Simulation summary

We ran r2SCAN+rVV10 on Cs2BeMnCl6 (space group Fm-3m) and found that its largest atomic magnetic moment is 4.46 Bohr magnetons, its spontaneous magnetization is 0.00 T and its min(E_non-FM) − EFM is -7 meV per magnetic atom.
We ran DFT-HSE06 on YHI2 (space group P3m1) and found that its computed VBM–CBM gap is 2.4 eV.
We ran r2SCAN+D4 on IrOF4 (space group I4/m) and found that its largest atomic magnetic moment is 0.84 Bohr magnetons, its spontaneous magnetization is 0.00 T and its min(E_non-FM) − EFM is -121.2 meV per magnetic atom.
We ran DFT-HSE06 on LiGe2N3 (space group Cmc21) and found that its net magnetic moment μ is 0.0 μ_B/atom.
We ran DFT-r2SCAN on KBa4Nb3S12 (space group P1) and found that its volume is 32 Å³ per atom.
We ran DFT-PBE on Sr3Ir4Sb4 (space group I-43m) and found that its volume is 25 Å³ per atom.
We ran r2SCAN, for the best-conducting or the mean polarisation on YHf3S6 (space group C2/m) and found that its lowest plasmon energy for the most conductive or the average polarisation is 1.93 eV.
We ran r2SCAN+rVV10 on Cd2SeBr2 (space group R-3m) and found that its ρ_calc is 5.87 g cm⁻³, its energy relative to competing phases is 24 meV/atom and its cohesive energy is 2.56 eV per atom.
When PdPtP4 (space group P-1) is calculated with DFT-r2SCAN, the volume is 17 Å³ per atom.
We ran DFT-r2SCAN on Mg3AuCd3Ga2 (space group P-62m) and found that its net magnetic moment μ is 0.0 μ_B/atom.
We ran r2SCAN+rVV10, averaged at 300 K on In2SiS4 (space group I222) and found that its average effective mass of holes is 1.55 m0.
We ran DFT-r2SCAN on Y2ZrO5 (space group P21/c) and found that its ρ_calc is 5.40 g cm⁻³, its energy relative to competing phases is 53 meV/atom and its cohesive energy is 7.31 eV per atom.
When SnGeI4 (space group P2/m) is calculated with HSE06+D3, the E_form is -0.4 eV per atom.
When CsAsSe2 (space group C2/m) is calculated with the learned potential PET-MAD, at its own relaxed structure and not DFT's, the mean atomic volume of the MLFF-optimized structure is 36.49 Å³ per atom, the MLIP formation energy (MLIP-relaxed structures) is -0.739 eV per atom and the MLIP energy above competing phases (MLIP-relaxed structures) is 23 meV/atom. When CsAsSe2 (Pbca) is measured, the volume is 34.04 Å³/atom (diffraction).
We ran r2SCAN with independent particles and HSE06's gap, where absorption reaches 1 per μm on CsBrF (space group I4/mmm) (gap: HSE06, wavelength: 589, thickness: 500) (remark: by direct transitions alone, 0.37 eV above the indirect gap) and found that its threshold energy hν for an absorption coefficient of 1 per micron is 4.22 eV.
We ran a learned potential, which relaxed it where DFT didn't on BaMg2RhH8 (space group Pmmm) and found that its MLIP-optimized volume is 11.06 Å³ per atom, its ΔEf (MLIP-only relaxation) is -0.378 eV per atom and its ΔE_hull from MLFF-only structural relaxation is 47 meV/atom.
When BiO(HCO2) (space group P21/m) is calculated with DFT-r2SCAN (remark: without LO-TO splitting), the maximum zone-center phonon frequency (no LO-TO splitting) is 3083 cm-1.
We ran G0W0@r2SCAN on SrSn4Ta4O15 (space group P-3m1) (gap: G0W0, wavelength: 285, thickness: 500) and found that its one-shot GW gap Eg to which the spectrum is adjusted is 3.50 eV and its bandgap calculated with G0W0 is 3.50 eV.
When Li2BeAs (space group P4/nmm) is calculated with DFT-r2SCAN, the net magnetic moment μ is 0.0 μ_B/atom.
When NbS2ICl (space group P-1) is calculated with r2SCAN+rVV10, the area-normalized exfoliation energy is 14.8 meV Å⁻².
We ran DFT-HSE06 on LiCdO (space group R-3m) and found that its volume is 15 Å³ per atom.
We ran isotropic Eliashberg theory in PBEsol on PdSb5 (space group P-3m1) and found that its superconducting transition temperature from isotropic Eliashberg theory is 5.4 K.
We ran r2SCAN, of the electrons alone, at long wavelengths on TaBO4 (space group I41/amd) and found that its refractive index is 2.186 and its n_max − n_min is 0.005.
When Ag3AuSe2 (space group Cmme) is calculated with DFT-HSE06, the volume is 28 Å³ per atom. Experimentally, Ag3AuSe2 (I4132) has a volume of 20.52 Å³/atom (diffraction).
We ran DFT-r2SCAN on Mg5Hg3Sb (space group P63/mcm) and found that its net magnetic moment μ is 0.0 μ_B/atom.
We ran DFT-HSE06 on Ag2InRhF8 (space group P-1) and found that its computed VBM–CBM gap is 3.2 eV.
When Li2SrHg (space group Fm-3m) is calculated with DFT-r2SCAN, the largest atomic magnetic moment is 0.09 Bohr magnetons, the spontaneous magnetization is 0.09 T and the modulus of the electron spin polarization P(EF) is 18 %.
When Ge3Si2H2I2 (space group P-3m1) is calculated with r2SCAN+D4, the volume is 24 Å³ per atom.
We ran r2SCAN, of the electrons alone, at long wavelengths on La2HgO2Se2 (space group P42/nmc) and found that its refractive index is 2.594 and its n_max − n_min is 0.104.
We ran r2SCAN+rVV10 on CsAgH2 (space group P4/mmm) and found that its ρ_calc is 4.39 g cm⁻³, its energy relative to competing phases is 55 meV/atom and its cohesive energy is 2.25 eV per atom.
When Pd3In (space group Pmma) is calculated with DFT (LDA), the net magnetic moment μ is 0.0 μ_B/atom.
When ZnSeO3 (space group Pnma) is calculated with HSE06, of the electrons alone, at long wavelengths, the n_max − n_min is 0.132 and the refractive index is 1.965.